Calculated properties

Cd$_3$SnS$_2$Te$_2$ in P4/mmm, No. 123 | HSE06 | calculated band-gap energy 0.0 eV
Pb$_3$ZnSnS$_5$ in I4mm, No. 107 | PBEsol | ρ 6.684 g/cm3 | mean nearest-neighbour (NN) spacing 2.586 angstrom | cell parameter a 4.106 angstrom | unit cell dimension c 28.47 angstrom | mean distance between the zinc site and the 2 closest atoms 2.324 angstrom
Ru$_2$CoNi in P4/mmm, No. 123, with the lattice vectors of Fe$_2$CoNi | LDA | calculated band-gap energy 0.0 eV
InGa$_2$Al$_2$N$_5$ in R3m, No. 160, uniaxial strain ∥ [1$\bar{1}$00]: +1.5% | PBEsol | V/N 12 Å³/atom
argutite (GeO$_2$), +2% [001] uniaxial strain, lateral dimensions fixed | LDA (remark: without LO-TO splitting) | maximum zone-center phonon frequency (no LO-TO splitting) 827 1/cm; vs experiment: unstrained GeO2 (rutile-type, P42/mnm): highest zone-centre phonon 873 cm⁻¹ (300 K, micro-Raman spectroscopy)
InGaTeSe in P2/m, No. 10, +1.6% [001] uniaxial strain, lateral dimensions fixed | r2SCAN | density of states N(E) averaged over approximately E$_F$ ± 0.4 eV 0.344 states/eV per atom | strain energy per atom 1.142 meV per atom | tension-positive uniaxial stress 0.902 GPa
SnGeSb4Te8, sheet, +2% uniaxial strain along a shortest lattice vector | PBEsol | electron band mass 0.10 m₀
Hf$_3$GeO$_8$ in P$\bar{4}$m2, No. 115 | PBEsol | V/N 11 Å³/atom
WMoO$_6$ in Pmm2, No. 25, biaxial ε$_∥$ = -1%, (010) plane | PET-OMat-S (machine-learned potential) | V/N 14 Å³/atom
Cu$_2$Ga$_2$HfSnO$_8$ in Imm2, No. 44 | SevenNet-l3i5 (machine-learned potential) | lowest optical phonon frequency at Γ (imaginary shown as negative) 56.29 1/cm
Y2InP3 in P-6m2 | PBEsol | density of states N(E) averaged over approximately E$_F$ ± 0.2 eV 0.208 states/eV per atom
rock-salt HfN in Fm-3m, -1.2% biaxial strain in the (001) plane | PET-OMat-S (machine-learned potential) | lowest optical phonon frequency at Γ (imaginary shown as negative) 461.6 1/cm
stishovite (SiO$_2$) in P4$_2$/mnm, No. 136 | rigid-ion Morse (force field) | bulk modulus K 297 GPa; vs experiment: bulk modulus 313 GPa (stishovite, isothermal, fitted with K' = 1.7)
Li$_2$CoGeO$_4$ in P2/m, No. 10 | PBE (remark: doubtful: it includes the strain energy of another functional's geometry) | formation energy from the elements -1.6 eV atom⁻¹
In$_3$P$_2$As in P3m1, No. 156 | r2SCAN | G$_{VRH}$ 32.41 GPa | Hill Young's modulus E$_H$ 83.29 GPa | C$_{11}$ 114.8 GPa | C$_{12}$ 43.01 GPa | C$_{13}$ 35.73 GPa
GaAl$_2$Sb$_3$ in Imm2, No. 44 | r2SCAN | lowest optical phonon frequency at Γ (imaginary shown as negative) 64.67 1/cm
zinc-blende InSb, biaxial ε$_∥$ = -2%, (111) plane | PBE+D4 (remark: without LO-TO splitting) | maximum zone-center phonon frequency (no LO-TO splitting) 182 1/cm; vs experiment: unstrained InSb (zinc blende, F-43m): highest zone-centre phonon 180 cm⁻¹ (Raman spectroscopy)
D022 HfAl3 in I4/mmm | PBEsol | V/N 17 Å³/atom
bcc Nb | PBEsol | ρ 8.854 g/cm3 | cell parameter a 3.266 angstrom; vs experiment: density 8.55 g/cm³ (annealed sheet), a = 3.29 Å (bcc, 298 K)
Y3Al2InN6 in P31m | rev-vdW-DF2 | hole effective mass m$_h$* harmonically averaged over directions 2.301 m₀
Cs$_2$O in R$\bar{3}$m, No. 166, biaxial ε$_∥$ = -3%, (0001) plane | PBE (remark: without LO-TO splitting) | maximum zone-center phonon frequency (no LO-TO splitting) 294 1/cm
BaAl$_2$HfO$_6$ in R32, No. 155, under 12 GPa | PBE | hole effective mass m$_h$* harmonically averaged over directions 1.047 m₀
Ga$_2$AlN$_3$ in R3, No. 146, biaxial ε$_∥$ = -1.2%, (0001) plane | PBE | strain energy per atom 4.386 meV per atom | mean in-plane stress (negative in compression) -5.240 GPa
MnP-type NiSi in Pnma, +4.5% shear strain between [100] and [001] | PBE (remark: doubtful: the k-mesh, or the interpolation on it, may be too coarse) | density of states N(E) averaged over approximately E$_F$ ± 0.2 eV 0.288 states/eV per atom